According to DFT (r2SCAN), SrHg2 (Cmmm) has a calculated Eg of 0.00 eV. At the EAM (force field) level, WPtAg (P4/nmm) (-2.4% biaxial strain in the (001) plane) (remark: without LO-TO splitting) shows a highest optical phonon frequency at Γ of 174 cm-1. At the DFT (r2SCAN) level, C2 Cd1 P1 Ti4 (P-6m2, no. 187) shows a phonon-induced electrical resistivity parallel to the basal plane at 300 K of 20.61 μΩ-cm, an e-ph resistivity at 300 K (I ∥ c) of 158.6 μΩ-cm, an EPC constant λ of 0.372 and an electronic mean free path at T = 300 K of 4.862 nm. According to TASK, Al1 As1 P1 Sb1 (Cc, no. 9) has a calculated Eg of 0.00 eV. At the DFT-PBEsol level, Cu1 Ga3 Y2 (Cm, no. 8) shows a bulk modulus B of 86 GPa. At the HSE06+D3 level, B1 Br3 (P63/m, no. 176) (at a pressure of 1 GPa) shows a calculated Eg (direct) of 5.248 eV. At the MACE-MPA-0+D3(BJ) (machine-learned potential) level, In3GaSe4 (R3m) (+1.6% uniaxial strain along [11-20], other dimensions held) (remark: without LO-TO splitting) shows a highest optical phonon frequency at Γ of 248 cm-1. At the hybrid DFT (HSE06) level, C15 Cr2Zr (Fd-3m, no. 227) shows a lowest zone-center optical phonon frequency (negative if imaginary) of 191.1 cm-1. Experimentally, Cu4 Pd1 (P42/m) has a volume of 12.44 Å³/atom (diffraction). At the OFR2 level, Cu4 Pd1 (I4/m, no. 87) shows a mean atomic volume of 12.1 Å3/atom. According to SevenNet-0 (machine-learned potential), Ga2SSe2 (Cm) has a Hill shear modulus of 14.86 GPa, a polycrystalline Young's modulus (Hill) of 36.87 GPa, a Poisson's ratio from the Hill-averaged bulk and shear moduli of 0.241, a vL (polycrystal) of 3.146 km/s, a S-wave velocity of the polycrystalline material of 1.839 km/s and a ΘD (elastic) of 207.9 K. When BP (F-43m) is measured, the smallest direct gap is 4.25 eV (film, photo- and electroreflectance). At the hybrid DFT (HSE06) level, zinc-blende BP (biaxially strained by -1% in the (110) plane) shows a calculated Eg (direct) of 4.253 eV. At the DFT (r2SCAN) level, TiNi2P2 (P-3m1) shows a density ρ of 5.702 g/cm³, an average nearest-neighbour interatomic distance of 2.260 Å, a unit-cell parameter a of 3.630 Å, a cell length c of 5.798 Å and a mean Ti-site bond distance (CN = 12) of 2.757 Å. At the DFT-PBEsol level, Ge1 Nb1 Ti1 (Pmmn, no. 59) (remark: without LO-TO splitting) shows a highest optical phonon frequency at Γ of 300 cm-1. According to hybrid DFT (HSE06), Ag2 As1 Bi1 O6 (C2, no. 5) ([100] axis strained uniaxially by +1.2%) has a strain energy of 0.960 meV atom⁻¹ and a stress along the uniaxial loading direction (positive for tension) of 1.873 GPa. According to DFT-PBEsol, Mg3 S4 Zn1 (I-42m, no. 121) (using the Mg3ZnSe4 cell parameters) (remark: without LO-TO splitting) has a highest optical phonon frequency at Γ of 279 cm-1. At the DFT (r2SCAN) level, Cu5 Rh1 (P4/mmm, no. 123) (remark: without LO-TO splitting) shows a highest optical phonon frequency at Γ of 256 cm-1.